DFT results

## ScInN2 [P4/mmm]
PBE0+D3(BJ)-ATM results
remark: doubtful: it includes the strain energy of another functional's geometry
energy relative to the R-3m order: 30.16 meV/atom

## WSnO4 [Pnna], -1.2% biaxial strain in the (010) plane
DFT (r2SCAN) results
longest distance from Sn to its first shell of neighbours: 2.362 Å
strain normal to the (010) plane: 0.656 %

## NiAs-type CrSb
DFT-PBE results
density of states within about 0.2 eV of the Fermi level: 0.579 states/eV per atom
mean Fermi velocity: 4.545 10⁵ m/s
spin polarisation near the Fermi level: 25.14 %
largest spin moment on one atom: 2.644 μB
expt.: ordered moment = 2.7 μB (for Cr, 298 K, neutron diffraction)

## ordered Si<sub>0.5</sub>Ge<sub>0.5</sub> [No. 156], under biaxial strain of +0.75% in the (0001) plane
PET-OMAD-S (machine-learned potential) results
remark: without LO-TO splitting
top optical phonon: 458 cm⁻¹
expt.: Si0.5Ge0.5 (diamond-type random alloy, Fd-3m): highest zone-centre phonon = 490 cm⁻¹ (film, 300 K, Raman scattering)

## ordered Cd<sub>0.5</sub>Zn<sub>0.5</sub>S<sub>0.5</sub>Se<sub>0.5</sub> [No. 156], at 2 gigapascals
DFT-PBE results
change in volume: -3.392 %

## BeY<sub>2</sub>P<sub>2</sub>S [No. 187]
DFT-PBE results
hole mass (harmonic mean over directions): 0.476 m_e

## ordered In<sub>0.5</sub>Ga<sub>0.5</sub>AlO<sub>3</sub> [No. 146], under biaxial strain of +1.6% in the (0001) plane
DFT-PBE results
lattice constant a: 5.150 Å
lattice constant c: 13.36 Å
density: 5.429 g/cm³
mean distance to the nearest neighbour: 1.944 Å
shortest distance from O to its first shell of neighbours: 1.905 Å
longest distance from O to its first shell of neighbours: 2.113 Å

## ZrSnSe<sub>4</sub> [No. 65], at 3 gigapascals
DFT (r2SCAN) results
lattice constant a: 8.875 Å
lattice constant b: 8.991 Å
lattice constant c: 3.901 Å
density: 5.609 g/cm³
mean distance to the nearest neighbour: 2.629 Å
shortest distance from Se to its first shell of neighbours: 2.629 Å

## ReSSe [No. 2], under biaxial strain of -1% in the (001) plane
DFT (LDA) results
calculated smallest direct gap: 1.298 eV
expt.: unstrained ReSSe (alloy, P-1): optical gap = 1.39 eV (exciton peak in optical absorption)

## Li<sub>2</sub>BiAsF<sub>12</sub> [No. 2], under uniaxial strain of -0.5% in the [001] direction
vdW-DF results
calculated band gap: 2.60 eV

## A15 Ti<sub>3</sub>Ir, uniaxial [111] strain of -2.4%, laterally clamped
PET-MAD-S 1.6 (machine-learned potential) results
remark: without LO-TO splitting
top optical phonon: 319 cm⁻¹

## brucite-type H<sub>2</sub>CoO<sub>2</sub>, under biaxial strain of +0.8% in the (0001) plane
r2SCAN+rVV10 results
calculated band gap: 0.00 eV

## MgScS<sub>2</sub>I [No. 119]
DFT-PBE results
remark: doubtful
lowest optical phonon at the zone centre (negative if imaginary): 59.45 cm⁻¹

## ordered In<sub>0.5</sub>Ga<sub>0.5</sub>P<sub>0.25</sub>Sb<sub>0.75</sub> [No. 38]
PBE+D3 results
calculated band gap: 0.00 eV

## Pb<sub>2</sub>ZnO<sub>3</sub> [No. 12]
PBEsol+D3(BJ) results
remark: doubtful
hole mass (harmonic mean over directions): 1.087 m_e

## AlB<sub>2</sub>N<sub>3</sub> [No. 156]
DFT (LDA) results
density of states within about 0.4 eV of the Fermi level: 0.196 states/eV per atom